Task: estimate the MACE-MPA-0+D3(BJ) (machine-learned potential) result for AlCd2NaSe3S (space group #8).
Answer: E_f -0.85 eV per atom

Q: What does PBEsol+D3 give for CaSb2S4 (space group #166)?
A: The volume is 23.1 A^3/atom.

Task: estimate the HSE06 result for CdCN2 (space group #166) (+3% biaxial strain in the (11-20) plane, other dimensions held).
Answer: theoretical direct band gap 3.442 eV

Task: estimate the PET-OMat-S (machine-learned potential) result for InGaAl2N4 (space group R-3m) (+1% biaxial strain in the (0001) plane).
Answer: E(ε) − E(0) 3.266 meV atom⁻¹ and average in-plane stress (tensile positive) 5.234 GPa

Task: estimate the PBEsol result for chalcopyrite NaPN2 (space group #122).
Answer: volume 10.8 A^3/atom
Measurements on it find a volume of 10.78 Å³/atom (diffraction).

Task: estimate the LDA result for CaAuZn2Sn (space group I4mm).
Answer: N(E) within ~0.2 eV of E_F 0.424 states/eV per atom

Task: estimate the WC result for TiNbSi4 (titanium niobium silicide) (space group #2) (remark: doubtful: it includes the strain energy of another functional's geometry).
Answer: alloy formation enthalpy from the Cmcm parent compounds NbSi2 and TiSi2 4.333 meV atom⁻¹

Q: What does PBEsol give for Li2O (lithium oxide) (space group #62) (+2.4% biaxial strain in the (001) plane, other dimensions held)?
A: The lowest optical-branch frequency at the BZ center (negative for an imaginary mode) is 151.0 cm-1, the average ε_∞ is 3.113 and the orientationally averaged refractive index in the long-wavelength limit is 1.764.
Experiment gives unstrained Li2O (Fm-3m) an electronic permittivity of 2.68 (infrared reflectivity). Experiment gives unstrained Li2O (cubic, Fm-3m) a refractive index of 1.644 (at 589 nm, 298 K).

Q: What does N12 give for Cs2TeS2 (space group #36) (remark: doubtful)?
A: The average ε_∞ is 4.578 and the orientationally averaged refractive index in the long-wavelength limit is 2.139.

Q: What does PBEsol give for Sr3Cu2Mg2P4 (strontium copper magnesium phosphide) (space group #164) (remark: doubtful: the gap is so narrow that the bands may be inverted)?
A: The orientationally averaged effective hole mass (harmonic average) is 0.195 m0.

Q: What does PBEsol give for MnSr2O2Cl2 (space group #139) (+0.8% uniaxial strain along [001])?
A: The net magnetic moment μ is 0.60 μ_B/atom.

Task: estimate the LDA result for BiLaRb2Te2S2 (space group #10).
Answer: average electron effective mass 0.22 m0

Task: estimate the PET-MAD-S 1.6 (machine-learned potential) result for MgSeS (space group #8).
Answer: volume 22.5 A^3/atom

Task: estimate the WC result for Nb2GaC (niobium gallium carbide) (space group #160).
Answer: E_f -0.61 eV per atom

Task: estimate the r²SCAN result for PbTe2 (space group I4/mcm).
Answer: N(E) within ~0.2 eV of E_F 0.057 states/eV per atom

Q: What does SCAN give for ScRhPtAu intermetallic (space group #47)?
A: The N(E) within ~0.2 eV of E_F is 0.761 states/eV per atom and the mean Fermi velocity ⟨v_F⟩ is 3.385 10⁵ m/s.

Q: What does r²SCAN give for Y2O3 (yttrium oxide) (space group #60)?
A: The volume is 14.1 A^3/atom.
Measurements on Y2O3 (Ia-3) find a volume of 14.90 Å³/atom (295 K, diffraction).

Task: estimate the PET-MAD-S 1.6 (machine-learned potential) result for ZnCaSi2N4 (space group #82).
Answer: E_f -1.15 eV per atom

Task: estimate the PBEsol0 result for stibnite Sb2S3 (space group Pnma) (+2% uniaxial strain along [001]).
Answer: theoretical direct band gap 2.719 eV
In the lab, unstrained Sb2S3 (Pnma) shows a smallest direct gap of 1.72 eV (single crystal, optical absorption).

Q: What does LDA+U give for cubic perovskite SrFeO3 (space group Pm-3m) (+3% uniaxial strain along [001])?
A: The N(E) within ~0.2 eV of E_F is 0.266 states/eV per atom, the spin polarization around the Fermi energy is 12.94 %, the maximum spin magnetic moment on a single atom is 3.816 μB, the E(ε) − E(0) is 6.334 meV atom⁻¹ and the stress along the uniaxial loading direction (positive for tension) is 6.355 GPa.
As measured, unstrained SrFeO3 (cubic perovskite, Pm-3m) has an ordered moment of 2.7 μB (for Fe, spiral order, near-stoichiometric oxygen).

Task: estimate the r²SCAN result for Y2MnNi3Ge4 (space group C222) (remark: doubtful: a missing or small moment may come from starting with too little spin, or none).
Answer: N(E) within ~0.4 eV of E_F 0.579 states/eV per atom, Voigt–Reuss–Hill shear modulus 68.76 GPa, polycrystalline Young's modulus (Hill) 175.6 GPa, max. Γ phonon freq. (computed cell) 323.3 cm-1 and alloy formation enthalpy from the I4/mmm parent compounds YMn2Ge2 and YNi2Ge2 76.59 meV atom⁻¹

Task: estimate the PBEsol result for Y10PN (space group P2/m).
Answer: unit-cell parameter a 6.288 Å, b 3.574 Å, c lattice constant 14.92 Å, crystallographic density D_x 4.673 g/cc, ⟨d_NN⟩ 2.985 Å and conventional-cell β 98.30 deg

Task: estimate the HSE06+D3 result for ScCl3 (scandium chloride) (space group #148).
Answer: max. Γ phonon freq. (computed cell) 361.8 cm-1

Q: What does PBEsol+D3(BJ) give for AlCdSbTe (space group #160)?
A: The theoretical direct band gap is 0.872 eV.

Task: estimate the DD-r2SCANH result for BaAuO4 (barium gold oxide) (space group #2) (on the lattice of BaCuO4).
Answer: theoretical direct band gap 2.595 eV

Task: estimate the HSE12s result for Ga2SnTe4 (space group C2/m) (on the lattice of Ga2GeTe4) (remark: doubtful: this method may have relaxed the cell to another structure than the given one).
Answer: N(E) within ~0.2 eV of E_F 0.171 states/eV per atom

Q: What does LDA give for Sn3O4 (space group P21/c) (+1% uniaxial strain along [001])?
A: The theoretical band gap E_g is 1.59 eV.
Experimentally, Sn3O4 (P21/c) has a band gap of 2.61 eV (nanostructure, diffuse reflectance).

Task: estimate the HSE06 result for MnNi5 intermetallic (space group #65) (remark: without LO-TO splitting).
Answer: maximum zone-center phonon frequency (no LO-TO splitting) 277 cm-1

Q: What does PBEsol give for MgHg3RhNi intermetallic (space group #12)?
A: The N(E) within ~0.4 eV of E_F is 0.425 states/eV per atom, the Voigt–Reuss–Hill shear modulus is 43.03 GPa, the polycrystalline Young's modulus (Hill) is 112.6 GPa, the max. Γ phonon freq. (computed cell) is 307.1 cm-1, the alloy formation enthalpy from the I422 parent compounds Mg4RhNi and Hg4RhNi is -44.45 meV atom⁻¹ and the ν_VRH is 0.308.

Task: estimate the r²SCAN result for Pt2Zn2Ga intermetallic (space group #164).
Answer: volume 16.2 A^3/atom

Q: What does r²SCAN give for LaNiRuGe2 (space group I-4m2) (remark: without LO-TO splitting)?
A: The maximum zone-center phonon frequency (no LO-TO splitting) is 275 cm-1.

Task: estimate the SevenNet-l3i5 (machine-learned potential) result for SrAu2 intermetallic (space group #227).
Answer: volume 23.6 A^3/atom
In the lab, SrAu2 (Imma) shows a volume of 24.15 Å³/atom (diffraction).